Calculated properties

- LaPtSb [F-43m]: PBEsol lowest zone-centre optic mode frequency (negative when imaginary) 92.48 cm-1
- LaYAl2O6 [Imm2], (001) in-plane biaxial strain of +1.5%, no out-of-plane cell relaxation: HSE06@PBE calculated minimum direct energy gap 6.158 eV
- Mn2AlP [P21]: PET-OMat-S (machine-learned potential) incompressibility 128 GPa
- TiSiC2 [P3m1], -1% strain applied along the [0001] axis: PBEsol calculated minimum direct energy gap 1.316 eV
- ordered NiSe0.5S0.5 [P-6m2]: AM05 N(E) within ~0.2 eV of EF 0.663 states/eV per atom, mean magnitude of the group velocity on the Fermi surface 3.623 10⁵ m/s
- Hg3FeO3F3 [P1]: PBE+U enthalpy of formation -1.32 eV atom⁻¹
- ordered InSe0.75S0.25 [Pm-3m], -1.5% strain applied along the [111] axis: LDA average volume per atom 23.3 Å3/atom
- In2Al3BN6 [Cm], with the lattice vectors of Ga2Al3BN6: r2SCAN me* 0.34 m_0
- Rb2Mg8YLuSb8 [C2/m], +1% (001) biaxial strain: PBEsol lattice constant a 15.37 Å, b-axis length 9.409 Å, c-axis lattice parameter 11.11 Å, mass density 4.537 g/cm³, mean nearest-neighbor separation 2.917 Å, shortest bond length from Mg to its first coordination sphere 2.798 Å
- simple cubic Sn: rev-vdW-DF2 N(E) within ~0.4 eV of EF 0.591 states/eV per atom
- KHgH2S2 [P-4m2], at 8 GPa: PBEsol N(E) within ~0.2 eV of EF 0.235 states/eV per atom
- luzonite-type In0.25Ga0.75As: GW (G0W0 from PBE) calculated bandgap energy 0.87 eV [measured: In0.25Ga0.75As (alloy, F-43m): band gap 1.18 eV (film, strained on GaAs, optical measurement)]
- Mg3WO6 [R-3]: PET-MAD-S 1.6+D3(BJ) (machine-learned potential) shear modulus (VRH average) 72.63 GPa, Young's modulus (Voigt–Reuss–Hill average) 186.8 GPa, elastic stiffness constant C11 255.0 GPa, elastic stiffness constant C12 98.15 GPa, elastic stiffness constant C13 99.39 GPa, elastic stiffness constant C33 212.2 GPa
- Ir: BLYP elastic stiffness constant C44 208.7 GPa, polycrystalline Poisson's ratio ν (Hill average) 0.246, longitudinal acoustic velocity (polycrystalline average) 5.084 km/s, transverse sound velocity vt of the polycrystalline aggregate 2.952 km/s, θD^el 393.5 K [measured: C44 256 GPa (fcc, 298 K), Poisson's ratio 0.26, longitudinal speed of sound 5380 m/s (fcc, 293 K), transverse speed of sound 3.14 km/s (cubic, 0 K), Debye temperature 430 K (moderate-temperature value)]
- Ag3CuIn8 [C222]: PET-OMat-S (machine-learned potential) (remark: doubtful: it relaxed to a cell whose proportions differ from the given one's by over 8%; without LO-TO splitting) highest phonon wavenumber at q = 0 (without LO–TO splitting) 151 cm-1
- ZrSnSe4 [P2/m]: LDA lowest zone-centre optic mode frequency (negative when imaginary) 37.85 cm-1
- Zn2SnGeN4 [Pc], -0.75% strain applied along the [001] axis: LDA calculated minimum direct energy gap 0.822 eV
- CoMnP [P-62m]: PBEsol N(E) within ~0.2 eV of EF 0.601 states/eV per atom, spin polarisation of the electronic states near the Fermi level -20.81 %, maximum spin magnetic moment on a single atom 2.606 μB
- Al5GaN6 [P31m]: PBE incompressibility 190 GPa
- η-Cu2In [P63/mmc]: r2SCAN lattice constant a 4.417 Å, c-axis lattice parameter 5.300 Å, mass density 8.972 g/cm³, mean nearest-neighbor separation 2.583 Å [measured: a = 4.294, c = 5.233 Å (powder X-ray diffraction)]
- TiS2, two-dimensional (2D) nanosheet: LDA enthalpy of formation -1.42 eV atom⁻¹
- Ti [Im-3m]: PBEsol (remark: doubtful: the cell is unstable against strain in DFT) elastic stiffness constant C11 99.75 GPa, elastic stiffness constant C12 119.3 GPa, elastic stiffness constant C44 40.06 GPa
- Fe3Co2Pt [Cmmm]: r2SCAN calculated bandgap energy 0.00 eV
- Pb2TeS [R-3m], +3% biaxial strain in the (0001) plane, other dimensions held: r2SCAN lowest zone-centre optic mode frequency (negative when imaginary) -60.98 cm-1
- ordered WS1.5Se0.5 [P3m1]: PBE+D3(BJ) εs 12.2
- TiSn2S3Se3 [P3m1], +2.4% (0001) biaxial strain: HSEsol (remark: doubtful: the step to a band edge, which was taken from another method's bands, may not hold here) calculated minimum direct energy gap 1.022 eV
- KTlI2 [P-3m1]: PBEsol incompressibility 15 GPa
- ordered NiGe0.5Si0.5 [Pmn21]: PBEsol enthalpy of formation -0.48 eV atom⁻¹
- Hf3Mo2CrN6 [P3m1], +2% strain applied along the [11-20] axis: PBEsol (remark: not the ground state) strain averaged over the two transverse directions -0.412 %
- InGaPAs [Cm], -0.75% (001) biaxial strain: PBEsol (remark: doubtful: the gap is so narrow that the bands may be crossed or inverted) calculated bandgap energy 0.11 eV
- Cd3Be3SSe5 [P3m1], -3% (0001) biaxial strain: PBEsol+D3 orientationally averaged effective hole mass (harmonic average) 0.355 m_0
- MgCdTe2 [P3m1]: PBE0@PBE calculated bandgap energy 2.77 eV